crystal	symmetry	case	measured	method	remark	result
Hf2TiSiO8	I-4m2	-	-	DFT-r2SCAN	without LO-TO splitting	maximum zone-center phonon frequency (no LO-TO splitting) 970 cm⁻¹
B5N2As3	R3m	at 3 GPa	-	DFT-PBEsol	-	frequency of the lowest Γ-point optical mode (negative values denote imaginary frequencies) 95.73 cm⁻¹
InFe2Sc	Fm-3m	-	-	WC	-	DOS within ~0.2 eV of E_F 1.768 states/eV per atom; average Fermi velocity 1.821 10⁵ m/s; spin polarization near the Fermi level -58.45 %; maximum site-projected spin moment 1.886 Bohr magnetons
Ca3Bi2	P-3m1	-	-	MGGAC	-	calculated minimum direct band gap 1.515 eV
KCuCl2	I-42d	-1.5% biaxial strain in the (001) plane	-	DD-RSH-CAM	-	calculated band gap 5.38 eV
Ga2InP2Sb	Imm2	-	-	vdW-DF3-opt1	-	calculated band gap 0.00 eV
Y6Mg2AlIn3	I4mm	on the lattice of Y6Zn2AlIn3	-	r²SCAN+SOC	-	DOS within ~0.4 eV of E_F 0.568 states/eV per atom
Cu2AgFrSe2	C2/m	-	-	PBE0	-	calculated band gap 3.36 eV
Mo3TiCN3	Pm-3m	-	-	LAK	-	cell volume per atom 10.3 Å^3/atom
CdBeSeTe	Cc	-	-	DFT-r2SCAN	-	direction-averaged optical dielectric constant 6.851; mean long-wavelength refractive index 2.617
NiRh2Mo3	P-6m2	-	-	DFT-r2SCAN	-	cell volume per atom 14.1 Å^3/atom
InAl2Rh3	P4/mmm	-	-	DFT-PBEsol	-	DOS within ~0.2 eV of E_F 0.290 states/eV per atom; polycrystalline shear modulus in the Voigt-Reuss-Hill approximation 93.10 GPa; polycrystalline Young's modulus (Hill) 241.0 GPa; c11 338.1 GPa; c12 103.5 GPa; c13 150.4 GPa
AlB2N3	P-4m2	+1.5% biaxial strain in the (001) plane	-	DFT-r2SCAN	-	elastic strain energy 6.091 meV atom⁻¹; avg. in-plane stress (+ = tension) 9.252 GPa
n = 3 Ruddlesden–Popper Ti3Sr4O10	-	+0.5% biaxial strain in the (001) plane	-	rigid-ion Morse (force field)	-	cell volume per atom 12.9 Å^3/atom
SnCsH2Br	Cm	-	-	SOGGA	-	cell volume per atom 27.6 Å^3/atom
In2MgGeN4	I-42m	-	-	PET-OMAD-S (machine-learned potential)	-	heat of formation -0.33 eV atom⁻¹
Cd3Ir2Ag	P4/mmm	-	-	DFT-HSE06	-	c33 154.0 GPa; c44 76.30 GPa; Poisson's ratio (Voigt–Reuss–Hill average) 0.342
chalcopyrite CdGeAs2	I-42d	-	-	DFT-PBEsol	-	cell volume per atom 25.0 Å^3/atom
Ga2SiSe	I-42d	-	-	r²SCAN+D3(BJ)	-	direction-averaged optical dielectric constant 11.05; mean long-wavelength refractive index 3.324
NaLiZnO2	P3m1	-	-	DFT-r2SCAN	-	cell volume per atom 10.7 Å^3/atom
La2ZnPdO6	R-3	-	-	DFT-PBEsol	-	heat of formation -2.25 eV atom⁻¹
Al2V5TiC4	P3m1	-	-	DFT-r2SCAN	-	DOS within ~0.4 eV of E_F 0.430 states/eV per atom
K2TeI6	Fm-3m	-	-	PET-MAD-S 1.6 (machine-learned potential)	-	polycrystalline shear modulus in the Voigt-Reuss-Hill approximation 4.09 GPa; polycrystalline Young's modulus (Hill) 10.91 GPa; c11 14.65 GPa; c12 9.05 GPa; c44 5.27 GPa; Poisson's ratio (Voigt–Reuss–Hill average) 0.334
SnMgTeO6	P312	-	-	DFT-PBEsol	-	frequency of the lowest Γ-point optical mode (negative values denote imaginary frequencies) 106.6 cm⁻¹; direction-averaged optical dielectric constant 3.878; mean long-wavelength refractive index 1.969; extraordinary minus ordinary refractive index -0.198
AuGeAs	R3m	-	-	SCAN	-	calculated minimum direct band gap 1.169 eV
NbScO4	C2/m	+2.4% biaxial strain in the (001) plane, other dimensions held	unstrained NbScO4 (monoclinic wolframite-type, P2/c): band gap 4.8 eV (powder, UV-vis diffuse reflectance)	r²SCAN+D3(BJ)-ATM	-	calculated band gap 3.63 eV
SnH4	C2/c	-	-	rVV10	without LO-TO splitting	maximum zone-center phonon frequency (no LO-TO splitting) 1868 cm⁻¹
Ti2HfC	Cmmm	-	-	BEEF-vdW	-	cell volume per atom 15.6 Å^3/atom
Li2NaSeCl	I4mm	-	-	DFT-HSE06	-	calculated band gap 3.45 eV
AgCu	Pmmn	-	-	PET-OMat-S (machine-learned potential)	-	polycrystalline shear modulus in the Voigt-Reuss-Hill approximation 25.11 GPa; polycrystalline Young's modulus (Hill) 69.94 GPa; Poisson's ratio (Voigt–Reuss–Hill average) 0.393; isotropic aggregate V_P 3.866 km s⁻¹; S-wave velocity of the polycrystalline material 1.625 km s⁻¹; θ_D from the mean sound velocity 222.0 K
SnGe2Si5	I-42m	-	-	DFT-HSE06	without LO-TO splitting	maximum zone-center phonon frequency (no LO-TO splitting) 491 cm⁻¹
Cd4CsP3	P4/mmm	-	-	DFT-PBEsol	-	mass density 5.574 g/cm³; average nearest-neighbor distance 2.770 Å; unit-cell parameter a 4.384 Å; c-axis length 10.47 Å; average distance from the Cd site to its 9 nearest neighbors 2.950 Å